Calculated properties

AM05 gives Sn substituting for Al in Ga3AlAs4 [I222] (under +0.5% of biaxial strain in the (100) plane, 1 in 4) (remark: doubtful: it includes the strain energy of another functional's geometry) a substitution energy E_sub of 1.36 eV.

r²SCAN gives Ni12 Pd1 Pt2 [C2/m] (remark: doubtful: it includes the strain energy of another functional's geometry) a ΔHf of 0.04 eV atom⁻¹.

PBE0@PBE gives a (110) surface slab of gallium phosphide (GaP) (about 10 Å thick) a computed energy band gap of 2.22 eV.

revTPSS predicts that the (001) face of cubic CsO4Cl (16.2 Å film) has a CBM depth below vacuum of 1.10 eV.

Experiment gives Cu (Fm-3m) a mean surface energy of 1.72 J/m² (solid at melting point). PBE+D3(BJ) predicts that the (001) face of fcc copper (14.3 Å film) has a surface formation energy of 2.35 J/m^2.

r²SCAN gives Ag1 Na1 O6 Rb2 Ti2 [C2] (remark: doubtful: it includes the strain energy of another functional's geometry) a ΔHf of -2.45 eV atom⁻¹.

When Al2 Ca1 Si2 (P-3m1) is measured, a = 4.13, c = 7.145 Å (single crystal, single-crystal X-ray diffraction). GGA-PBE predicts that Al2 Ca1 Si2 [P-3m1] has a lattice constant a of 4.162 angstrom and a c-axis lattice parameter of 7.089 angstrom.

PET-MAD-S 1.6 (machine-learned potential) gives ordered AlP0.2As0.8 [Imm2] (remark: without LO-TO splitting) a highest optical phonon frequency at Γ of 423 cm⁻¹.

SevenNet-0+D3(BJ) (machine-learned potential) gives Li3 P1 S3 Se1 [Cm] a Voigt–Reuss–Hill shear modulus of 5.96 GPa, an isotropic Young's modulus in the Voigt–Reuss–Hill (VRH) scheme of 16.71 GPa, a highest Gamma-point phonon wavenumber of the calculated cell of 464.7 cm⁻¹, a ΔE_mix vs. I-42m Li3PS4 and I-42m Li3PSe4 of 2.481 meV atom⁻¹, a Voigt-Reuss-Hill Poisson ratio ν_VRH of 0.403 and a longitudinal wave speed cL in a polycrystal of 3.866 km s⁻¹.

revPBE+D3(BJ) gives Cl_Se (next to 6 Sb) in Bi1 Sb3 Se3 Te3 [Cm] (1 in 9) (remark: doubtful) a total magnetization of the cell of 0.001 μB and a maximum spin magnetic moment on a single atom of 0.001 μB.

BLYP gives Sn2Si3 [C2/m] a DOS within ~0.4 eV of EF of 0.134 states/eV per atom.

PBE+D3(BJ) gives Ga4Sb3Bi [Pmm2] (remark: doubtful: it includes the strain energy of another functional's geometry) a ΔHf of -0.07 eV atom⁻¹.

GGA-PBEsol predicts that Cd1 Li3 [Fm-3m] has a DOS within ~0.2 eV of EF of 0.441 states/eV per atom and a Fermi-surface average of vF of 7.873 10⁵ m/s.

PBE+D3(BJ) predicts that a sheet of MoReS3Se [Pmn21] (2 layers) (remark: doubtful) has a vacuum work function of 4.10 eV.

LDA (VWN) gives Bi_Sn in ordered Sn0.5Ge0.5Te [Pmn21] (25% Bi) a DOS within ~0.4 eV of EF of 0.214 states/eV per atom.

DFT-LDA predicts that neutral O_i in thortveitite-type magnesium pyroarsenate (33-atom cell) has a total magnetization of the cell of 2 μB and a maximum spin magnetic moment on a single atom of 1.274 μB.